Task: estimate the vdW-DF-C09 result for ordered ZnS₀.₂Te₀.₈ [R3m, no. 160] (remark: doubtful: it includes the strain energy of another functional's geometry).
Answer: formation energy -0.31 eV/atom

When Cd0.5Ca0.5O (alloy, Fm-3m) is measured, the optical gap is 2.83 eV.
Task: estimate the HSE06+SOC result for CaCdO₂ [P4/mmm, no. 123].
Answer: calculated band gap 1.83 eV

Q: What does PBEsol give for CoAg [R3̄m, no. 166]?
A: The net magnetic moment is 0.84 μB/atom.

Task: estimate the PBE result for hafnium germanate (HfGeO₄) [P4̄2₁m, no. 113].
Answer: mean electron effective mass 0.40 m_e

Task: estimate the MACE-MPA-0 (machine-learned potential) result for NaAgLu₂O₄ [I4̄m2, no. 119].
Answer: volume 13.5 Å³/atom

Task: estimate the HSE06@PBE result for a nanosheet of HfW₂S₃Se₃ (+1% biaxial strain in its plane).
Answer: calculated smallest direct gap 0.949 eV

Q: What does LDA give for defect chalcopyrite cadmium gallium telluride [I4̄, no. 82]?
A: The hole mass (harmonic mean over directions) is 0.183 m_e.

Q: What does vdW-DF-cx give for In3GaAs4 [P-43m]?
A: The volume is 27.7 Å³/atom.

Q: What does PBEsol give for LaY₃O₆ [Cm, no. 8] (+0.8% uniaxial strain along [001])?
A: The energy relative to the unstrained cell is 0.160 meV/atom and the uniaxial stress, positive in tension is 0.463 GPa.

Task: estimate the PBEsol result for Na₆LiAgS₄ [C2/m, no. 12] (+1% biaxial strain in the (010) plane).
Answer: lattice constant a 14.18 Å, lattice constant b 6.732 Å, lattice constant c 6.445 Å, density 2.291 g/cm³, mean distance to the nearest neighbour 2.554 Å and shortest distance from Na to its first shell of neighbours 2.746 Å

Task: estimate the WC result for Ag₂Ta₂P₃Cl₃ [Amm2, no. 38].
Answer: volume 18.6 Å³/atom

Q: What does HSEsol give for Cs₄BiTaCl₁₂ [P3̄m1, no. 164]?
A: The calculated band gap is 2.32 eV.